DFT results

triclinic SnTa2MoTeSe2S3 in P-1, no. 2 was studied in r²SCAN, where its volume equals 22.7 Å³/atom.

In the lab, Sc2S3 (Fddd) shows a cohesive energy of 5.71 eV per atom (heats of formation). In the lab, Sc2S3 (orthorhombic, Fddd) shows a density of 2.91 g/cm³ (298 K). monoclinic discandium trisulfide in C2/m, no. 12 was studied in r²SCAN, where its crystallographic density D_x equals 2.85 g/cc, its energy relative to competing phases equals 80 meV atom⁻¹ and its cohesion energy equals 5.50 eV atom⁻¹.

hexagonal Ta3SbS6 in P-62m, no. 189 was studied in r²SCAN, where its net magnetic moment μ equals 0.00 Bohr magnetons per atom.

triclinic LaTi(BO3)2 in P-1, no. 2 was studied in r2SCAN+U (remark: the magnetic order is undecided), where its net magnetic moment μ equals 0.10 Bohr magnetons per atom.

the tetragonal V2Mo3H(114) surface in I-4m2, no. 119 was studied in r²SCAN, where its surface energy γ equals 2.92 J m-2.

tetragonal ordered Ba2GaTa0.125Nb0.875O6 in I4mm, no. 107 was studied in r²SCAN, where its G-modulus equals 90 GPa and its elastic modulus equals 230 GPa.

rhombohedral ZnAlSbTe in R3m, no. 160 was studied in HSE, where its ΔH_f equals -0.44 eV atom⁻¹.

Within r²SCAN, the trigonal indium tellurate(10-12) surface in P312, no. 149 (remark: may be polar) is found to have a surface energy γ of 1.25 J m-2.

monoclinic CuBS2 in Cc, no. 9 was studied in a photodiode's simulation (drift-diffusion, with HSE06's gap and AMSET on r2SCAN's bands), where its photodiode 3 dB bandwidth equals 2.56 GHz, its bandwidth-efficiency product equals 2.56 GHz, its saturation photocurrent per unit area equals 121.8 A/cm² and its QE (λ = 355 nm) equals 100 %.

In the lab, BaAl2O4 (P6322) shows a volume of 14.88 Å³/atom (diffraction). BaAl2O4 in P6322 was studied in r2SCAN+rVV10, where its volume equals 14.7 Å³/atom.

hexagonal SnTa2MoS6 in P6322, no. 182 was studied in GGA-PBEsol, where its theoretical electronic band gap equals 0.51 eV.

tetragonal ordered InSb0.5P0.5 in I-42d, no. 122 was studied in r2SCAN+rVV10, where its compression modulus equals 57 GPa.

NiS in Pm-3m was studied in r²SCAN, where its G-modulus equals 48 GPa and its elastic modulus equals 124 GPa.

AgB3O5 in Pna21 was studied in HSE, where its net magnetic moment μ equals 0.00 Bohr magnetons per atom.

Within r2SCAN+U, orthorhombic PbCu2MoO6 in Pbca, no. 61 is found to have a ΔH_f of -1.35 eV atom⁻¹.

the orthorhombic Ti3Mo(100) surface in Immm, no. 71 was studied in r²SCAN, where its surface energy γ equals 2.15 J m-2.

cubic Cs2Si2Te5 in P213, no. 198 was studied in r2SCAN+rVV10, where its ΔH_f equals -0.59 eV atom⁻¹.

Within r²SCAN, the (110) surface of Ca7Pd3O12 in C2 (remark: may be polar) is found to have a surface energy γ of 1.27 J m-2.

Within AMSET without the carriers' screening of phonons (r2SCAN's bands fitted to HSE06's, with spin-orbit coupling), rhombohedral Ag2PdO3 in R32, no. 155 (temperature: 900, bands: hse06, carriers: electrons, doping: 19) is found to have an n-type Seebeck coefficient S (10¹⁹ cm⁻³, 900 K, AMSET) of -564 μV K⁻¹, an n-type PF_max at 900 K calculated with AMSET of 33.4 μW/(cm K²), a peak n-type thermoelectric power factor S²σ at 900 K along the most favorable axis, from AMSET of 45.8 μW/(cm K²), an n-type power factor anisotropy at 900 K (AMSET, best-axis peak over worst-axis value at the same doping) of 5.3 and a peak n-type ZT at 900 K with an assumed lattice thermal conductivity of 1.70.

hexagonal ScMo2 in P63/mmc, no. 194 was studied in linear response in r2SCAN, where its λ equals 0.73.

As measured, MoSe2 (P-6m2) has an optical gap of 1.54 eV (film, 1 layer, room-temperature photoluminescence). MoSe2 in P-6m2 was studied in r2SCAN+rVV10, where its theoretical electronic band gap equals 1.34 eV.

tetragonal Mg4Pt3H4 in I4/mmm, no. 139 was studied in r²SCAN, where its volume equals 12.0 Å³/atom.

tetragonal Bi2ZnO4 in P4/ncc, no. 130 was studied in r2SCANh, of the electrons alone, at long wavelengths, where its birefringence magnitude equals 0.066 and its n equals 2.227.

BaZnOSe in R3m (gap: HSE06, wavelength: 193, period: 100, width: 30, height: 150) was studied in an index that was given by hand (remark: with an index that was given by hand), where its wire-grid extinction ratio (ER) at λ = 193 nm equals 57.8 dB, its TM transmittance of the wire-grid polarizer at 193 nm equals 28 %, its film refractive index at 193 nm equals 2.22 and its imaginary refractive index k of the film at 193 nm equals 1.18.